Calculated properties

With DFT (PBEsol), we obtain for BiInAu4 (space group P-6m2) a mean atomic volume of 20.1 A^3/atom. With DFT (PBE), we obtain for Y2GeSiO7 (space group Cm) (-0.75% uniaxial strain along [001]) a longest Si–X distance (X = first-shell neighbor) of 1.656 Å and an average Poisson strain of 0.255 %. Calculations on Si7Ge (space group Cm) with r2SCAN meta-GGA yield a unit cell dimension a of 14.37 Å, a length of lattice vector b of 3.847 Å, a c-axis length of 6.662 Å, a mass density of 2.740 g/cc, a ⟨dNN⟩ of 2.355 Å and a conventional unit-cell parameter β of 117.6 °. With DFT (PBEsol), we obtain for ZrTiO4 (space group P21/m) (at 6 GPa) (remark: doubtful: the cell's symmetry or starting geometry may have kept it from a lower structure) an electron effective mass m* of 1.01 m0. Calculations on cubic gallium(III) antimonide with r²SCAN+D3(BJ) yield a Hill shear modulus of 32.33 GPa, a modulus of elasticity (Hill average) of 80.96 GPa, an elastic stiffness coefficient c11 of 85.62 GPa, an elastic stiffness coefficient c12 of 38.92 GPa and an elastic stiffness coefficient c44 of 40.19 GPa. In experiments on it, the shear modulus is 34.2 GPa (isotropic average of measured elastic constants), the Young's modulus is 88 GPa (zincblende, isotropic polycrystal average), the C11 is 88.3 GPa, the C12 is 40 GPa and the C44 is 43.16 GPa (298 K, ultrasonic wave velocities). With GW (G0W0 from PBE), we obtain for wurtzite GaN (space group P63mc) (+2% biaxial strain in the (0001) plane) a calculated lowest direct band-gap energy E_dir of 2.796 eV. When unstrained GaN (wurtzite, P63mc) is measured, the band gap is 3.4 eV (optical). Calculations on GaScN2 (space group R-3m) with DFT (PBEsol) yield a static dielectric constant ε0 of 46.1. Calculations on GeSi3 (space group Pmn21) (biaxial ε∥ = -1.5%, (010) plane) with Tersoff (force field) (remark: without LO-TO splitting) yield a top zone-centre optical mode of 541 1/cm. As measured, Si0.75Ge0.25 (diamond-type random alloy, Fd-3m) has a highest zone-centre phonon of 502 cm⁻¹ (film, 300 K, Raman scattering). With DFT (PBEsol), we obtain for a freestanding sheet of BiInPI a ⟨dNN⟩ of 2.859 Å, a height difference Δz between the highest and lowest atoms of 5.029 Å, a unit cell dimension a of 4.080 Å and an average of the 3 shortest interatomic distances from the I site of 3.055 Å. Calculations on Ba2LiNaP2 (space group P-62m) with DFT (PBE) yield a mean atomic volume of 27.6 A^3/atom. Calculations on CuMn2SbSe4 (space group Cm) with DFT (PBEsol) (remark: doubtful: the gap is so narrow that the bands may be inverted) yield an electron effective mass m* of 0.56 m0. Calculations on Sn5TiN8 (space group F-43m) with DFT (PBEsol) yield a mass density of 6.979 g/cc, a ⟨dNN⟩ of 2.066 Å, a unit cell dimension a of 8.951 Å and an average of the 4 shortest interatomic distances from the Ti site of 1.979 Å. Calculations on VAgO2F2 (space group P21/m) with PBE+U yield a mean atomic volume of 14.0 A^3/atom. With EAM (force field), we obtain for Mg2PtPb (space group P63/mmc) (at 0.5 GPa) a mean atomic volume of 22.9 A^3/atom. Calculations on PtVSe4 (space group C2/m) with PBE+D3(BJ) yield a shortest bond length from V to its first coordination sphere of 2.506 Å and a longest V–X distance (X = first-shell neighbor) of 2.509 Å. Calculations on W3MoS8 (space group Imm2) (+2.25% biaxial strain in the (010) plane) with GFN1-xTB (tight binding) yield an electron effective mass m* of 0.70 m0. Calculations on CuSe (space group P4/nmm) with PBE+D3(BJ) yield a density of states N(E) averaged over approximately EF ± 0.2 eV of 0.671 states/eV per atom, an average electron speed at the Fermi level of 4.789 10⁵ m/s and an E − E(Cmcm) of 32.16 meV atom⁻¹. Calculations on caesium silver antimony chloride double perovskite (space group Fm-3m) (biaxial ε∥ = +1.5%, (001) plane) with PET-OMat-S (machine-learned potential) yield an energy difference ΔE with respect to the unstrained lattice of 1.056 meV atom⁻¹ and an average in-plane normal stress (+ tensile, − compressive) of 0.357 GPa. Calculations on LiAg3Al4O8 (space group C2) with MACE-MPA-0 (machine-learned potential) yield a lowest optical phonon frequency at Γ (imaginary shown as negative) of 30.31 1/cm. Calculations on W2Ni2Pb4O13 (space group Imm2) with r2SCAN meta-GGA yield a highest spin magnetic moment among all atomic sites of 1.750 μ_B. With PET-OMat-S (machine-learned potential), we obtain for HgCd3S4 (space group P3m1) a mean atomic volume of 26.4 A^3/atom. Calculations on a sheet of Sn3Se4S2 (+2% uniaxial strain in its plane, at right angles to a shortest lattice vector) with HSE06@PBE yield a conduction band minimum below the vacuum level of 5.14 eV. With DFT (PBEsol), we obtain for ScAlO3 (space group R3) (-0.5% biaxial strain in the (0001) plane) a mean atomic volume of 9.9 A^3/atom. In experiments on unstrained ScAlO3 (Pnma), the volume is 9.30 Å³/atom (293 K, diffraction). With DFT (PBE), we obtain for Ir2PtCoSi4 (space group Pm) an average of the 10 shortest interatomic distances from the Ir site of 2.636 Å.